Computed values

[r²SCAN+rVV10] CuHgBeAlTe4 [P222_1, no. 17]: V/N = 27.4 Å³/atom
[r²SCAN+U] KCa6V4O17 [R-3m, no. 166]: V/N = 14.3 Å³/atom
[DFT (r2SCAN)] Ta4PtZn2 [P6/mmm]: V/N = 16.2 Å³/atom
[DFT (r2SCAN)] K2Cu2ThS4 [C2/m, no. 12]: V/N = 23.2 Å³/atom
[DFT (r2SCAN)] magnesium scandium selenide spinel: V/N = 24.9 Å³/atom
[DFT (r2SCAN)] Cr2GeC (chromium germanium carbide) [Pmmn, no. 59]: V/N = 12.0 Å³/atom
[DFT (r2SCAN)] Fe6AlSi [Fm-3m, no. 225]: V/N = 11.8 Å³/atom
[DFT-LDA] C49 titanium digermanide: V/N = 15.3 Å³/atom; vs experimental value: TiGe2 (Fddd): volume = 15.97 Å³/atom (diffraction)
[DFT (r2SCAN)] Zr3W2Si3C [P6_3/mcm, no. 193]: V/N = 15.3 Å³/atom
[DFT (r2SCAN)] Pd5Cu12As6 [P31m, no. 157]: V/N = 14.2 Å³/atom
[DFT (r2SCAN)] BaFe2Al9 [P6/mmm, no. 191]: V/N = 18.1 Å³/atom
[optB86b-vdW] AlGeS3 [R-3]: V/N = 19.9 Å³/atom
[DFT (r2SCAN)] CuAlHf2N4 [P3m1, no. 156]: V/N = 12.2 Å³/atom
[DFT (r2SCAN)] AcGe2 [P4_332, no. 212]: V/N = 26.8 Å³/atom
[DFT (r2SCAN)] GaSi22O44(AsO4) [C2, no. 5]: V/N = 12.7 Å³/atom
[DFT (r2SCAN)] Os5Cu2Zn2H [P-3m1]: V/N = 12.8 Å³/atom
[r²SCAN+rVV10] FeW4(N2)2(N3)22Br [P1]: V/N = 14.7 Å³/atom
[DFT (r2SCAN)] Co2NiPt3 [P2_1/m, no. 11]: V/N = 13.3 Å³/atom
[DFT (r2SCAN)] TaRe2C [I4/mmm, no. 139]: V/N = 13.2 Å³/atom
[r²SCANh] Zn3Be12GeSe16 [R3m, no. 160], treated as non-magnetic: V/N = 18.7 Å³/atom
[DFT (r2SCAN)] KPd4Se2F4 [P-42m, no. 111]: V/N = 18.7 Å³/atom
[r²SCAN+rVV10] BaCuN [P4_2/mmc, no. 131]: V/N = 19.2 Å³/atom; vs experimental value: BaCuN (C2/c): volume = 20.67 Å³/atom (diffraction)
[DFT (r2SCAN)] LuYO3 [R-3]: V/N = 14.1 Å³/atom
[DFT (r2SCAN)] NaHoSn2Se4 [Pbam, no. 55]: V/N = 26.8 Å³/atom
[DFT (r2SCAN)] ScCoNi [Imma, no. 74]: V/N = 13.5 Å³/atom
[hybrid DFT (HSE06)] ordered BaSr1.5Ca0.5SiO5 [Cmmm, no. 65]: V/N = 14.6 Å³/atom
[DFT (r2SCAN)] La2Si3 [Imm2]: V/N = 25.2 Å³/atom
[r²SCAN+D4] Bi2Pt2AuTe4 [P-3m1, no. 164]: V/N = 25.8 Å³/atom
[hybrid DFT (HSE06)] calcium ferrite-type magnesium aluminium oxide [Pnma, no. 62]: V/N = 8.5 Å³/atom; vs experimental value: MgAl2O4 (Fd-3m): volume = 9.87 Å³/atom (diffraction)
[DFT (r2SCAN)] tetragonal magnesium manganese(III) oxide: V/N = 10.8 Å³/atom; vs experimental value: volume = 10.88 Å³/atom (diffraction)
[DFT (PBEsol)] RbAgTe [P2_13, no. 198]: V/N = 34.7 Å³/atom
[DFT (r2SCAN)] Ta5W17GeSb [I4mm, no. 107]: V/N = 16.9 Å³/atom